DFT results

At the MACE-MPA-0+D3(BJ) (machine-learned potential) level, monoclinic InGaO3 shows a volume of 12.6 Å³ per atom. Measurements on InGaO3 (P63/mmc) find a volume of 11.42 Å³/atom (diffraction).